r2SCAN predicts that tetragonal LaYO₂H₂ [P4̄m2, No. 115] has a static k value of 16.5.
BEEF-vdW predicts that tetragonal Pt₂Cu₅Ni [I4/mmm, No. 139] (-1% equibiaxial strain in (100)) has a calculated bandgap energy of 0.00 eV.
PBEsol+DMFT gives CaMo2O4 [I41/amd] a largest paramagnetic-state d-shell local moment at long times of 1.553 μ_B and a largest equal-time local magnetic moment of any d shell of 2.117 μ_B.
r2SCAN gives Y2Cu2Sn [P2/m] an a of 4.279 angstrom, a cell length b of 3.641 angstrom, a unit-cell parameter c of 7.141 angstrom, a density ρ of 6.628 g/cc, a mean distance to the closest neighbouring atom of 2.714 angstrom and an average nearest-neighbor distance around Cu (CN = 9) of 2.829 angstrom.
HSE06 gives tetragonal V₃Mo₅ [P4/mmm, No. 123] a lowest zone-centre optic mode frequency (negative when imaginary) of 64.68 cm^-1.
LDA (VWN) gives tetragonal ZrHf₂Mo [P4/mmm, No. 123] a density of states within about 0.2 eV of the Fermi energy of 1.527 states/eV per atom and an average Fermi velocity of 3.375 10⁵ m/s.
mBEEF gives Ba3Sc4O9 [R-3] (remark: doubtful: it includes the strain energy of another functional's geometry) a formation energy from the elements of -3.52 eV atom⁻¹.
HSE06 gives Cu2Sb-type manganese aluminum germanide ((110)-plane biaxial strain: +2%, cell clamped out of plane) a calculated bandgap energy of 0.00 eV. Measurements on unstrained MnAlGe (P4/nmm) find a band gap of 0 eV (metallic, no gap).
r2SCAN gives monoclinic Cd₃PBrI₂ [Pm, No. 6] an average volume per atom of 35.5 A^3/atom.
HSE06 predicts that D019 Fe₃Ga (under uniaxial strain of +1.6% in the [0001] direction) (remark: doubtful) has an average volume per atom of 13.2 A^3/atom. In experiments on unstrained Fe3Ga (Pm-3m), the volume is 12.45 Å³/atom (diffraction).
r2SCAN predicts that rhombohedral PtTe [R3m, No. 160] (remark: without LO-TO splitting) has a highest optical phonon frequency at Γ of 193 cm^-1. When PtTe (R-3m) is measured, the highest zone-centre phonon is 185.1 cm⁻¹ (film, Raman).
HSE06 predicts that triclinic Al₃InN₂PAs [P1, No. 1] has a mixing enthalpy with respect to I4̄ In₄N₂PAs and I4̄ Al₄N₂PAs of -1.807 meV atom⁻¹.